According to HSE06, AgIrS2 [R3m] has a calculated band gap of 1.56 eV. At the r2SCAN level, Re4Al3 [R-3] shows a calculated band gap of 0.00 eV. At the DD-r2SCANH with spin-orbit coupling level, InZrI₃ (indium zirconium iodide) [P3̄1m] shows a calculated band gap of 1.53 eV. At the DD-RSH-CAM with spin-orbit coupling level, RbNaHgSnTe₄ [I4̄] shows a calculated band gap of 1.75 eV. According to B3LYP, ordered K₀.₅Na₀.₅O [P6₃/mmc] has a calculated band gap of 3.79 eV. According to r2SCAN+rVV10, V₂O₅ (vanadium oxide) [P4] has a calculated band gap of 1.59 eV. As measured, V2O5 (orthorhombic, Pmmn) has an optical gap of 2.2 eV (single crystal, optical absorption edge). According to HSE06, PbLaY₃Ge₃O₁₃ [P6₃] has a calculated band gap of 5.41 eV. According to HSE06, KInSb₃P [P2₁/m] has a calculated band gap of 0.95 eV. At the HSE06 level, K₄Sr₃Bi(CO₃)₄SF₃ [Pmm2] shows a calculated band gap of 2.77 eV. At the HSE06 level, KSbTe₂ [R3̄m] shows a calculated band gap of 1.21 eV. At the TASK level, ordered Cd₀.₅Zn₀.₅S₂ [P2₁/c] shows a calculated band gap of 2.27 eV. At the r2SCAN level, Li₂Ba₄SrGa₂P₄H₂S₂ [Pc] shows a calculated band gap of 1.35 eV. According to HSE06, ordered Ge₀.₀₆₂₅Si₀.₉₃₇₅C [I4̄3m] has a calculated band gap of 2.25 eV. At the HSE06 level, Be₂Mn₂Al₃Ir₅Se₁₆ [P2/m] shows a calculated band gap of 1.64 eV. At the HSE06 level, ordered W₀.₈₇₅Mo₀.₁₂₅Se₂ [P6̄m2] shows a calculated band gap of 1.48 eV. According to r2SCAN, Os₁₅PdSi₁₆ (osmium palladium silicide) [R3] has a calculated band gap of 0.00 eV. At the HSE06 level, BaSr₂GaO₄F [I4/mcm] shows a calculated band gap of 5.73 eV. At the r2SCAN level, ordered W₀.₅Mo₀.₅ [Cmmm] shows a calculated band gap of 0.00 eV. According to HSE06+D3, IrAsS₃ [Pnma] has a calculated band gap of 1.32 eV. According to HSE06, BiSb₃Te₆ [C2/m] has a calculated band gap of 0.55 eV. In experiments on BiSb3Te6 (alloy, R-3m), the band gap is 0.17 eV (FTIR absorption edge). At the HSE06 level, BeB23As23Te [P3m1] shows a calculated band gap of 1.47 eV. At the HSE06 level, NaSmRhTaO6 [P21/m] (remark: 4f levels left out) shows a calculated band gap of 2.51 eV. According to r2SCAN, Bi₃SnO₇ (bismuth tin oxide) [C222₁] has a calculated band gap of 0.25 eV. According to HSE06, Pr₂Pt₂O₇ (praseodymium platinum oxide) [Fd3̄m] (remark: 4f levels left out) has a calculated band gap of 2.60 eV. At the HSE06 level, (NO)F·4HF [Cc] shows a calculated band gap of 5.76 eV. According to HSE06, alpha-TiNI [Pmmn] has a calculated band gap of 0.54 eV. At the G0W0 with spin-orbit coupling level, tetragonal zircon BiVO₄ [I4₁/amd] shows a calculated band gap of 3.95 eV. According to HSE06, LaAlTeO6 [P312] has a calculated band gap of 5.47 eV. At the HSE06 level, CaLa(O2)2F [Pnma] shows a calculated band gap of 4.98 eV. At the r2SCAN level, Ti₇B₁₀N₂ [P6̄m2] shows a calculated band gap of 0.00 eV. According to HSE06, LaAgSn₂(P₂S₆)₂ [P1] has a calculated band gap of 2.68 eV. At the HSE06 level, GaAlB₂O₆ [C2/c] shows a calculated band gap of 6.96 eV.